DFT results

barium calcium titanium oxide (BaCaTi2O6) (P4mm) was studied in PBE+U, where its calculated smallest valence-to-conduction band gap at the same k-point equals 2.789 eV.

Within r2SCAN+D3(BJ), sodium bismuth disulfide (NaBiS2) (P4/mmm) (at 4 GPa) is found to have a calculated VBM–CBM gap of 0.00 eV. As measured, NaBiS2 (alloy, Fm-3m) has a band gap of 1.4 eV (nanostructure, optical absorption).

LaN (Fm-3m) (on the lattice of HoN) was studied in PBE, where its DOS within ~0.2 eV of EF equals 0.368 states/eV per atom and its Fermi velocity averaged over the Fermi surface equals 6.077 10⁵ m/s.

Within PBEsol, carborundum (SiC) (P-6m2) is found to have a theoretical density of 3.717 g cm⁻³, a mean nearest-neighbor separation of 2.081 angstrom, a lattice parameter a of 2.844 angstrom, a length of lattice vector c of 2.557 angstrom and a shortest Si–X distance (X any atom) of 2.081 angstrom. Experiment gives SiC (phase not stated) a density of 3.18 g/cm³ (fibre).

Within r2SCAN+D3(BJ), In2Ga2Se3Te (P3m1) is found to have an E_form of -0.58 eV per atom.

Within LDA, rutile VO2 (P42/mnm) (+3% uniaxial strain along [100], other dimensions held) is found to have a magnetization M of 0.29 μB/atom.

Within PBE, Ni3Cu3Sn2 (P-6m2) is found to have a DOS within ~0.2 eV of EF of 0.519 states/eV per atom.

lanthanum iron scandium oxide (LaFeSc2O6) (I-42m) was studied in PBE (remark: not the ground state), where its largest atomic spin magnetic moment equals 4.110 Bohr magnetons.

Within TPSS, PdAl2 (Fm-3m) is found to have a softest optical mode frequency at q = 0 (negative if unstable) of 240.7 1/cm.

Within r2SCAN+rVV10, cubic K2TeBr6 (Fm-3m) is found to have a mh* (harmonic average over directions) of 1.664 m_0.

Within PBE, CdSiS2 (P-6m2) is found to have a calculated VBM–CBM gap of 0.00 eV.

iron nickel boride (FeNiB2) (I-4m2) ((100) biaxial strain, ε = +3.6%) was studied in PBE, where its DOS within ~0.2 eV of EF equals 0.592 states/eV per atom, its degree of spin polarisation around EF equals -18.33 %, its largest atomic spin magnetic moment equals 1.466 Bohr magnetons, its strain energy equals 24.03 meV per atom and its mean in-plane stress (negative in compression) equals 12.93 GPa.

hafnium zirconium tantalum silicide (HfZr2TaSi4) (Pmmm) was studied in PBE (remark: doubtful: it includes the strain energy of another functional's geometry), where its E_form equals -0.44 eV per atom.

Within PBEsol, the K-Co-Mg compound KCo2Mg9 (P6/mmm) is found to have a theoretical density of 2.221 g cm⁻³, a mean nearest-neighbor separation of 2.747 angstrom, a lattice parameter a of 8.991 angstrom, a length of lattice vector c of 4.012 angstrom and a mean first-shell distance ⟨R⟩ for the Mg site of 3.007 angstrom.

wurtzite cadmium(II) selenide was studied in r²SCAN, where its softest optical mode frequency at q = 0 (negative if unstable) equals 32.08 1/cm.

the Co-Ni-Au-Sn compound CoNiAu2Sn4 (C2/m) was studied in PBEsol, where its E_form equals -0.24 eV per atom.